First-principles data

Task: estimate the r2SCAN result for cubic PbSiO3 in No. 221 (-1.5% biaxial strain in the (001) plane).
Answer: volume 10 Å³/atom
In experiments on unstrained PbSiO3 (P2/c), the volume is 14.93 Å³/atom (diffraction).

Task: estimate the r2SCAN result for tetragonal ordered AgIn0.5Ga0.5Se2 in No. 82.
Answer: volume 26 Å³/atom

Task: estimate the r2SCAN+rVV10 result for hexagonal SrCo2Al9 in No. 191.
Answer: volume 17 Å³/atom

Task: estimate the AM05 result for orthorhombic PtAu5 in No. 65.
Answer: volume 17 Å³/atom

Task: estimate the HSE06 result for tetragonal Ca3AgGa2 in No. 123.
Answer: volume 25 Å³/atom

Q: What does rVV10 give for hexagonal TiSTe in No. 187 (at 1.5 GPa)?
A: The volume is 23 Å³/atom.

Task: estimate the MACE-MPA-0 (machine-learned potential) result for hexagonal TaNi5 in No. 189 (-3% uniaxial strain along [0001]).
Answer: volume 12 Å³/atom

Q: What does PBEsol give for B6NP5 in P3m1?
A: The volume is 11 Å³/atom.

Q: What does HSE06 give for rhombohedral ordered HgSe0.75Te0.25 in No. 160?
A: The volume is 31 Å³/atom.

Task: estimate the HSE06 result for rhombohedral ordered Cd0.25Mg0.75S0.75Se0.25 in No. 160.
Answer: volume 24 Å³/atom

Q: What does PBEsol give for tetragonal GaB2As2Sb in No. 119?
A: The volume is 18 Å³/atom.

Q: What does r2SCAN give for orthorhombic GaAl2PAs2 in No. 44?
A: The volume is 22 Å³/atom.

Task: estimate the HSE06 result for trigonal La3In2Si in No. 164.
Answer: volume 29 Å³/atom

Q: What does PET-OMAD-S (machine-learned potential) give for orthorhombic Rh3Al5 in No. 42?
A: The volume is 14 Å³/atom.

Task: estimate the r2SCAN+D3(BJ)-ATM result for orthorhombic FrNa3I4 in No. 65.
Answer: volume 40 Å³/atom

Task: estimate the PBEsol0 result for BaPo in Fm-3m.
Answer: volume 44 Å³/atom

Q: What does PBE0 give for Cd2Zn2Se3Te in C2?
A: The volume is 27 Å³/atom.

Task: estimate the MS1 result for orthorhombic Cs2CdS2 in No. 72.
Answer: volume 36 Å³/atom

Task: estimate the PET-OMAD-S (machine-learned potential) result for CoB in Cmcm.
Answer: volume 8 Å³/atom
As measured, CoB (Pnma) has a volume of 7.86 Å³/atom (diffraction).

Task: estimate the HSE06 result for rhombohedral Mg3Zn4Se7 in No. 146.
Answer: volume 25 Å³/atom

Task: estimate the PBEsol result for Pb4GeSn3 in Cmm2.
Answer: volume 36 Å³/atom

Task: estimate the MS1 result for orthorhombic InAlPBi in No. 26.
Answer: volume 28 Å³/atom

Q: What does SevenNet-0 (machine-learned potential) give for monoclinic ordered CaZn0.5Cd1.5GaAl in No. 5?
A: The volume is 22 Å³/atom.

Task: estimate the PET-OMat-S (machine-learned potential) result for Pd5Sn in C2/m.
Answer: volume 16 Å³/atom

Task: estimate the r2SCAN+SOC result for Mg3Ti2 in R-3m.
Answer: volume 20 Å³/atom

Q: What does HSEsol give for orthorhombic ordered Hf0.5Zr0.5TaN in No. 74?
A: The volume is 14 Å³/atom.

Q: What does PBEsol give for hexagonal ordered RbZnP0.5As0.5 in No. 187?
A: The volume is 27 Å³/atom.

Task: estimate the SevenNet-l3i5 (machine-learned potential) result for rhombohedral Ga2Al5P4Sb3 in No. 160 (+4.5% biaxial strain in the (11-20) plane).
Answer: volume 26 Å³/atom

Q: What does r2SCAN give for tetragonal ordered W0.5Mo2.5Al in No. 115?
A: The volume is 15 Å³/atom.

Task: estimate the HISS+SOC result for hexagonal Ba2LiAuAs2 in No. 187 (-1% biaxial strain in the (10-10) plane).
Answer: volume 27 Å³/atom

Q: What does PET-OMAD-S+D3(BJ) (machine-learned potential) give for trigonal SrBe2P2 in No. 164?
A: The volume is 16 Å³/atom.

Q: What does HSE06 give for D022 NbAl3 in No. 139 (-0.5% uniaxial strain along [100])?
A: The volume is 16 Å³/atom.